Simulation summary

compound, space group, system, experiment, theory, remark, result
wurtzite AlN with B on 12.5% of the cation sites and Gd on 12.5% of the cation sites, -, "stress-free, one quasi-random Al36B6Gd6N48 cell", -, PBEsol, not checked against measurements, lattice parameter a 3.172 Å; c 5.013 Å
TiP-type zirconium monoarsenide, -, -, a = 3.805 Å (powder X-ray diffraction), r²SCAN, -, lattice parameter a 3.831 Å; lattice constant c 12.893 Å
substoichiometric polar Pca2_1 Hf0.5Zr0.5O2 with uncompensated oxygen vacancies occupying 1.56% of the O sublattice, -, "unstressed, disorder represented by a single Hf16Zr16O63 quasirandom cell", -, PBEsol, not checked against measurements, lattice parameter a 5.241 Å; cell length b 5.034 Å; c 5.047 Å
"o-HfO2:Zr (Pca2₁, 25% of cations) with the dopants filling successive neighbouring cation planes stacked along [100]", -, "no applied stress or strain, modeled with a Hf24Zr8O64 cell", -, LDA, -, lattice parameter a 5.190 Å; cell length b 4.987 Å; c 5.005 Å
rock salt GaN with Mg on 2.08% of the cation sites and O on 2.08% of the anion sites, -, "stress-free, one quasi-random Ga47MgN47O cell", -, r2SCAN+rVV10, not checked against measurements, lattice parameter a 4.211 Å
layered hexagonal (held flat) Al0.67Sc0.33N with La on 8.33% of the cation sites, -, "stress-free, one quasi-random Al28Sc16La4N48 cell", -, PBEsol, not checked against measurements, lattice parameter a 3.526 Å; c 4.381 Å
"magnesium- and zirconium-codoped wurtzite AlN, with 16.7% and 16.7% of cation sites occupied, respectively", -, "(0001) film, +2% biaxial strain, one Al32Mg8Zr8N48 SQS", -, PBEsol, not checked against measurements, lattice parameter a 3.316 Å; c 4.905 Å
wurtzite AlN with Fe on 16.7% of the cation sites, -, "stress-free, one quasi-random Al40Fe8N48 cell", -, r2SCAN+rVV10, not checked against measurements; an electronic state is unsure, lattice parameter a 3.126 Å; c 5.007 Å
AlN in the NaCl (B1) structure containing 8.33% calcium and 4.17% tantalum on the metal sites, -, "unstressed, disorder represented by a single Al42Ca4Ta2N48 quasirandom cell", -, r²SCAN, not checked against measurements, lattice parameter a 4.144 Å
tetragonal Y2BiO2, "I4/mmm, tetragonal", -, "a = 3.873, c = 13.264 Å (ThCr2Si2 type, polycrystal, nominal O content x = 1.6, excess interstitial O, powder XRD Rietveld)", r²SCAN, -, lattice parameter a 3.868 Å; lattice constant c 13.489 Å
perovskite superlattice with SrTiO3 and CaZrO3 layered parallel to the (111) plane, -, "2 and 2 cation planes in turn, stress-free, space group R3, pseudocubic axes a ≤ b ≤ c", -, PBEsol, not checked against measurements, lattice parameter a 3.969 Å; unit-cell dimension b 3.969 Å; lattice constant c 3.969 Å; unit-cell volume per formula unit (V/Z) 62.51 Å³; average cation–anion–cation bond angle between linked octahedra 156.0 °; max. cell-angle deviation from 90° 0.8 °
fluorite-type lutetium dihydride, "Fm-3m, cubic", -, "a = 5.033 Å (cubic fluorite-type, powder)", PBEsol, -, lattice parameter a 4.958 Å
Sc-doped wurtzite GaN with Sc on 33.3% of cation sites, -, "(0001) film, +2% biaxial strain, one Ga32Sc16N48 SQS", -, r2SCAN+rVV10, not checked against measurements, lattice parameter a 3.365 Å; c 5.073 Å
Ca2MgPd2, Immm, -, -, RPBE, -, lattice parameter a 4.3957 Å; unit cell dimension b 6.0339 Å; lattice constant c 9.078 Å
Hf-doped SrTiO3 perovskite (1 Hf replacing Ti per 4 f.u.), -, "coherent epitaxial (001) film on SrVO3 substrate, space group P4, axes apc ≤ bpc", -, r2SCAN+rVV10, not checked against measurements; for one orientation of the dopants, lattice parameter a 3.818 Å; unit-cell dimension b 3.818 Å; lattice constant c 4.081 Å; unit-cell volume per formula unit (V/Z) 59.49 Å³; average cation–anion–cation bond angle between linked octahedra 166.4 °
"calcium- and hafnium-codoped wurtzite AlN, with 16.7% and 16.7% of cation sites occupied, respectively", -, "(0001) film, -3% biaxial strain, one Al32Ca8Hf8N48 SQS", -, r²SCAN, not checked against measurements, lattice parameter a 3.203 Å; c 5.303 Å
polar orthorhombic (Pca21) HfO2 with Ce on 9.38% of the cation sites, -, "unstressed, disorder represented by a single Hf29Ce3O64 quasirandom cell", -, r²SCAN, -, lattice parameter a 5.278 Å; cell length b 5.072 Å; c 5.106 Å
layered hexagonal (held flat) Al0.83Sc0.17N with In on 2.08% of the cation sites, -, "stress-free, one quasi-random Al39Sc8InN48 cell", -, r2SCAN+rVV10, not checked against measurements, lattice parameter a 3.369 Å; c 4.233 Å
rutile cell of 8 TiO2 formula units with substitution of 1 P for Ti and 1 N for O, -, "most stable configuration found, cell and ions fully relaxed, P1 symmetry, ideal rutile axes (a ≤ b)", -, LDA, not checked against measurements, lattice parameter a 4.542 Å; unit-cell dimension b 4.622 Å; lattice constant c 2.902 Å; unit-cell volume per formula unit (V/Z) 30.44 Å³; max. cell-angle deviation from 90° 1.7 °
anatase-structured TiO2, -, "(001) film strained 50% of the way to the lattice of SrRuO3, space group I41/amd, the ideal anatase cell's axes a ≤ b", -, r2SCAN+rVV10, not checked against measurements, lattice parameter a 3.842 Å; unit-cell dimension b 3.842 Å; lattice constant c 9.300 Å; unit-cell volume per formula unit (V/Z) 34.32 Å³
"magnesium- and zirconium-codoped wurtzite GaN, with 8.33% and 8.33% of cation sites occupied, respectively", -, "unstressed, disorder represented by a single Ga40Mg4Zr4N48 quasirandom cell", -, LDA, not checked against measurements, lattice parameter a 3.207 Å; c 5.155 Å
180° domain wall of (010) orientation in Hf0.875Zr0.125O2 in its polar orthorhombic Pca2_1 structure, -, "wall without reversal of the tetragonal pattern, polar layer facing polar layer, one random supercell of 216 sites", -, r2SCAN+rVV10, -, unit-cell parameter a in the single-domain state 5.236 Å; lattice constant b (of a single domain) 5.023 Å; c-axis length of the single-domain crystal 5.048 Å
D019 MoIr3, -, -, "a = 5.487, c = 4.385 Å (polycrystal, X-ray powder diffraction)", r²SCAN, -, lattice parameter a 5.503 Å; lattice constant c 4.388 Å
wurtzite AlN with Zr on 6.25% of the cation sites and compensating vacancies on 2.08% of the cation sites, -, "(0001) film at 0% biaxial strain, one quasi-random Al44Zr3N48 cell", -, PBEsol, not checked against measurements, lattice parameter a 3.158 Å; c 4.960 Å
"polar orthorhombic (Pca21) ZrO2 with La on 3.12% of the cation sites, Gd on 3.12% of the cation sites and compensating vacancies on 1.56% of the O sites", -, "stress-free, one quasi-random Zr30LaGdO63 cell", -, HSE06, not checked against measurements, lattice parameter a 5.289 Å; cell length b 5.078 Å; c 5.120 Å
rock salt Al0.75Sc0.25N with Ca on 2.08% of the cation sites and Hf on 2.08% of the cation sites, -, "stress-free, one quasi-random Al34Sc12HfCaN48 cell", -, r²SCAN, not checked against measurements, lattice parameter a 4.209 Å
"magnesium- and zirconium-codoped wurtzite AlN, with 4.17% and 4.17% of cation sites occupied, respectively", -, "unstressed, disorder represented by a single Al44Mg2Zr2N48 quasirandom cell", -, HSE06, not checked against measurements, lattice parameter a 3.139 Å; c 4.986 Å
AlN in the NaCl (B1) structure containing 8.33% calcium and 8.33% silicon on the metal sites, -, "unstressed, disorder represented by a single Al40Ca4Si4N48 quasirandom cell", -, LDA, not checked against measurements, lattice parameter a 4.073 Å
"Al,Sc-codoped polar orthorhombic (Pca2_1) Hf0.5Zr0.5O2 with Al on 3.12% and Sc on 3.12% of the cation sites and compensating vacancies on 1.56% of the O sites", -, "unstressed, disorder represented by a single Hf15Zr15AlScO63 quasirandom cell", -, HSE06, not checked against measurements, lattice parameter a 5.257 Å; cell length b 5.042 Å; c 5.078 Å
orthorhombic RuSb, "Pnma, orthorhombic", -, "a = 5.961, b = 3.702, c = 6.58 Å (diffraction, on the paper's own axes)", RPBE, -, lattice parameter a 5.9299 Å; unit cell dimension b 3.8952 Å; lattice constant c 6.6477 Å
rutile TiO2 with 2 Ti replaced by Er and 1 oxygen vacancy in a supercell of 16 formula units, -, "most stable configuration found, cell and ions fully relaxed, P1 symmetry, ideal rutile axes (a ≤ b)", -, PBEsol, not checked against measurements; the rutile cell can't hold a distortion that may lower it, lattice parameter a 4.637 Å; unit-cell dimension b 4.657 Å; lattice constant c 3.028 Å; unit-cell volume per formula unit (V/Z) 32.66 Å³; max. cell-angle deviation from 90° 2.9 °
face-centered cubic metallic silver, -, -, a = 4.08 Å, PBEsol, -, lattice parameter a 4.054 Å